First-principles data

crystal, symmetry, case, functional, calculated Eg (direct) [eV], measured
Ba₂ZrSnO₆, "Fm3̄m, cubic", "(001) plane strained biaxially by +2%, remaining dimensions unchanged", HSE06@PBE, 5.102, "unstrained BaZr0.5Sn0.5O3 (alloy, Pm-3m): band gap 4.2 eV (UV-vis diffuse reflectance at room temperature)"
InS, "P6̄m2, hexagonal", at the lattice parameters of InSe, PBE+D3(BJ), 0.383, "unstrained InS (orthorhombic, Pnnm): smallest direct gap 2.58 eV (single crystal, 10 K, optical absorption)"